rhombohedral SnGeSTe in R3m, rhombohedral / GGA-PBEsol / calculated direct gap Eg,dir 0.198 eV
monoclinic GeSi5N8 in Pm, monoclinic, (001)-plane biaxial strain: -1.5% / HSE06@PBE / calculated direct gap Eg,dir 5.868 eV
baddeleyite-type hafnia / GLLB-SC / calculated direct gap Eg,dir 6.993 eV; vs experiment: smallest direct gap 5.61 eV (monoclinic, powder, 300 K, diffuse reflectance)
trigonal Ga5AlN6 in P3m1, trigonal / r²SCAN+rVV10 / calculated direct gap Eg,dir 2.554 eV
rhombohedral Ga3AlP4 in R3m, rhombohedral / GGA-PBE / calculated direct gap Eg,dir 1.791 eV
trigonal InGa2P3 in P3m1, trigonal, pressurized to 1.5 GPa / PBEsol+D3(BJ) / calculated direct gap Eg,dir 1.087 eV
monoclinic HfPtS4 in P2/m, monoclinic / PW91 / calculated direct gap Eg,dir 0.904 eV
tetragonal calcium peroxide (CaO2) in I4/mmm, tetragonal / HSE06@PBE / calculated direct gap Eg,dir 5.344 eV